Calculated properties

tetragonal NbRu$_{3}$ in I4/mmm, tetragonal, -3.6% uniaxial strain along [001] / PBEsol / V/N: 14.2 Å³/atom
trigonal Bi$_{2}$Cs$_{3}$Na$_{3}$ in P3m1, trigonal / PET-OMAD-S (machine-learned potential) / shear modulus (VRH average): 5.49 GPa / VRH-averaged elastic modulus E: 13.64 GPa / C11: 23.46 GPa / C12: 8.21 GPa / C13: 6.05 GPa / C33: 7.30 GPa
hexagonal C$_{3}$GaHf$_{4}$ in P6$_{3}$/mmc, hexagonal / r2SCAN / density of electronic states g(E) within roughly 0.4 eV on either side of the Fermi level: 0.193 states/eV per atom
orthorhombic Pb$_{2}$SSnTe$_{2}$ in Imm2, orthorhombic / HSE06 / calculated band-gap energy: 0.53 eV
NiAs-type MgTe in P63/mmc, +1% uniaxial strain along [1-100] / HLE17 / calculated E$_{g}$^dir: 2.443 eV; vs experimental value: unstrained MgTe (F-43m): band gap = 3.5 eV (quoted in the Experimental column of Table 1)
cubic zinc gallium selenide in Fd$\bar{3}$m, cubic, -1.5% uniaxial strain along [110] / r2SCAN / V/N: 21.7 Å³/atom
tetragonal Cs$_{2}$FNbO$_{3}$ in I4mm, tetragonal, on the lattice of Rb2NbO3F / LDA / hole eff. mass (directional harmonic avg.): 1.553 m_e
tetragonal Ag$_{3}$Co$_{3}$CuIr in P$\bar{4}$m2, tetragonal / PBEsol / V/N: 13.4 Å³/atom
trigonal CdPbSe$_{2}$ in P3m1, trigonal, at 8 GPa / LDA / hole eff. mass (directional harmonic avg.): 0.632 m_e
monoclinic Mg$_{3}$O$_{8}$Si$_{2}$Sn in C2/m, monoclinic, +2% biaxial strain in the (100) plane / r2SCAN / average electron effective mass: 2.51 m_e
antiperovskite Co$_{3}$FeN / rMGGAC (remark: doubtful) / magnetic moment per atom: 0.21 μ_B/atom
orthorhombic Na$_{3}$Se$_{3}$TaTe in Cmc2$_{1}$, orthorhombic / LDA / hole eff. mass (directional harmonic avg.): 0.635 m_e